First-principles data

## AlBN2 (P-4m2, No. 115)
r²SCAN results
a: 2.801 Å
unit-cell parameter c: 4.112 Å
D_calc: 3.386 g/cm³
average nearest-neighbor distance: 1.695 Å
shortest bond length from B to its first coordination sphere: 1.649 Å
longest B–neighbour distance in the first coordination sphere: 1.649 Å

## Ti3CoIr2Al6 (Cmmm), at 20 GPa
r²SCAN results
a: 3.963 Å
length of lattice vector b: 11.88 Å
unit-cell parameter c: 6.654 Å
D_calc: 7.938 g/cm³
average nearest-neighbor distance: 2.506 Å
shortest bond length from Ir to its first coordination sphere: 2.451 Å

## strontium disulfide (SrS2) (I4/mcm, No. 140)
r²SCAN results
a: 6.127 Å
unit-cell parameter c: 7.681 Å
D_calc: 3.495 g/cm³
average nearest-neighbor distance: 2.441 Å
experiment: a = 6.095, c = 7.616 Å (cell quoted from ICSD entry 642)

## Al2As5Ga2In (Cm, No. 8), (010)-plane biaxial strain: +2.4%
HSE06 results
a: 21.70 Å
length of lattice vector b: 4.024 Å
unit-cell parameter c: 5.904 Å
D_calc: 4.571 g/cm³
average nearest-neighbor distance: 2.503 Å
shortest bond length from In to its first coordination sphere: 2.620 Å

## InGaN2 (R3m), +1% biaxial strain in the (0001) plane
r²SCAN results
a: 3.393 Å
unit-cell parameter c: 16.50 Å
D_calc: 6.437 g/cm³
average nearest-neighbor distance: 2.004 Å
shortest bond length from Ga to its first coordination sphere: 1.926 Å
longest Ga–neighbour distance in the first coordination sphere: 2.046 Å

## GeMg2N4Sn (Pmn21, No. 31), uniaxial strain ε = -1.5% along [100]
r²SCAN results
a: 6.434 Å
length of lattice vector b: 5.881 Å
unit-cell parameter c: 5.344 Å
D_calc: 4.861 g/cm³
average nearest-neighbor distance: 1.935 Å
shortest bond length from Ge to its first coordination sphere: 1.859 Å

## BPt2 (P63/mmc, No. 194)
r²SCAN results
a: 2.926 Å
unit-cell parameter c: 10.34 Å
D_calc: 17.36 g/cm³
average nearest-neighbor distance: 2.184 Å
shortest bond length from Pt to its first coordination sphere: 2.184 Å
longest Pt–neighbour distance in the first coordination sphere: 2.184 Å

## Li2O4Rb2Sn (C2/m, No. 12)
r²SCAN results
a: 12.10 Å
length of lattice vector b: 3.321 Å
unit-cell parameter c: 6.436 Å
D_calc: 4.991 g/cm³
average nearest-neighbor distance: 2.157 Å
conventional unit cell angle β: 109.0 deg

## Al3Fe2Ru (P4/mmm, No. 123)
GGA-PBEsol results
a: 2.903 Å
unit-cell parameter c: 8.638 Å
D_calc: 6.701 g/cm³
average nearest-neighbor distance: 2.493 Å
mean interatomic distance between ruthenium and its 14 nearest neighbouring atoms: 2.710 Å

## Be3HgS3Se (R3m, No. 160), uniaxial strain ε = +1% along [11-20]
r²SCAN results
a: 3.642 Å
unit-cell parameter c: 36.74 Å
D_calc: 4.722 g/cm³
average nearest-neighbor distance: 2.147 Å
shortest bond length from S to its first coordination sphere: 2.058 Å
longest S–neighbour distance in the first coordination sphere: 2.222 Å

## indium bismuthide (InBi) (P4/nmm, No. 129)
GGA-PBEsol results
a: 4.884 Å
unit-cell parameter c: 4.901 Å
D_calc: 9.198 g/cm³
average nearest-neighbor distance: 3.121 Å
mean interatomic distance between bismuth and its 4 nearest neighbouring atoms: 3.121 Å
experiment: a = 5 Å (tetragonal PbO (B10) type, X-ray diffraction)

## brookite titanium dioxide (Pbca, No. 61)
r²SCAN results
a: 5.131 Å
length of lattice vector b: 9.191 Å
unit-cell parameter c: 5.456 Å
D_calc: 4.124 g/cm³
average nearest-neighbor distance: 1.877 Å
experiment: a = 5.138 Å (single crystal, 298 K, single-crystal X-ray diffraction, on the paper's own axes), density = 4.1 g/cm³ (brookite, mineral specific gravity)

## PtS3Se3Sn2 (Cm, No. 8), 3 GPa
r2SCAN+rVV10 results
a: 19.00 Å
length of lattice vector b: 3.680 Å
unit-cell parameter c: 5.522 Å
D_calc: 6.588 g/cm³
average nearest-neighbor distance: 2.506 Å
shortest bond length from Pt to its first coordination sphere: 2.399 Å

## CdMgS4Zn2 (Amm2, No. 38)
r²SCAN results
a: 3.928 Å
length of lattice vector b: 7.851 Å
unit-cell parameter c: 11.26 Å
D_calc: 3.784 g/cm³
average nearest-neighbor distance: 2.383 Å

## alpha-tin (Fd-3m, No. 227)
r²SCAN results
a: 6.568 Å
D_calc: 5.566 g/cm³
average nearest-neighbor distance: 2.844 Å
shortest bond length from Sn to its first coordination sphere: 2.844 Å
longest Sn–neighbour distance in the first coordination sphere: 2.844 Å
experiment: a = 6.489 Å (α, diamond, below 13 C), density = 5.75 g/cm³ (grey, diamond, 298 K)

## Fe3IrN (Pm-3m)
r²SCAN results
a: 3.836 Å
average nearest-neighbor distance: 2.077 Å
mean interatomic distance between iron and its 2 nearest neighbouring atoms: 1.918 Å

## Mo3S2SeTe3 (Cm, No. 8)
r2SCAN+D3(BJ) results
a: 13.55 Å
length of lattice vector b: 3.376 Å
unit-cell parameter c: 10.85 Å
D_calc: 6.804 g/cm³
average nearest-neighbor distance: 2.517 Å
conventional unit cell angle β: 126.8 deg

## Cu2O2Sr (I41/amd, No. 141)
HSE06 results
a: 5.499 Å
unit-cell parameter c: 9.790 Å
D_calc: 5.536 g/cm³
average nearest-neighbor distance: 1.962 Å
mean interatomic distance between strontium and its 6 nearest neighbouring atoms: 2.649 Å
experiment: a = 5.469, c = 9.826 Å (powder), density = 5.51 g/cm³ (single crystal, direct density measurement)

## Ba2O4Pt (Pbam, No. 55)
HSE06 results
a: 6.430 Å
length of lattice vector b: 10.35 Å
unit-cell parameter c: 3.369 Å
D_calc: 7.906 g/cm³
average nearest-neighbor distance: 2.206 Å

## CsI4Li2Rb (Imm2, No. 44)
r²SCAN results
a: 4.713 Å
length of lattice vector b: 8.282 Å
unit-cell parameter c: 17.08 Å
D_calc: 3.686 g/cm³
average nearest-neighbor distance: 3.019 Å
shortest bond length from Cs to its first coordination sphere: 3.804 Å

## Al2InNP2 (I-4m2, No. 119), uniaxial strain ε = -4.5% along [001]
r²SCAN results
a: 3.784 Å
unit-cell parameter c: 14.63 Å
D_calc: 3.880 g/cm³
average nearest-neighbor distance: 2.198 Å
shortest bond length from P to its first coordination sphere: 2.318 Å
longest P–neighbour distance in the first coordination sphere: 2.470 Å

## NbO7Sn2Ta (Cm, No. 8), uniaxial strain ε = +3% along [001]
r²SCAN results
a: 8.057 Å
length of lattice vector b: 6.946 Å
unit-cell parameter c: 5.644 Å
D_calc: 6.572 g/cm³
average nearest-neighbor distance: 1.941 Å
shortest bond length from Sn to its first coordination sphere: 2.170 Å

## AgF6V (C2/m, No. 12), uniaxial strain ε = -1% along [010]
GGA-PBEsol results
a: 9.608 Å
length of lattice vector b: 5.796 Å
unit-cell parameter c: 5.592 Å
D_calc: 3.564 g/cm³
average nearest-neighbor distance: 1.861 Å
shortest bond length from F to its first coordination sphere: 1.790 Å

## BeGeN2 (I-42d)
r²SCAN results
a: 4.182 Å
unit-cell parameter c: 8.439 Å
D_calc: 4.934 g/cm³
average nearest-neighbor distance: 1.796 Å
shortest bond length from N to its first coordination sphere: 1.774 Å
longest N–neighbour distance in the first coordination sphere: 1.861 Å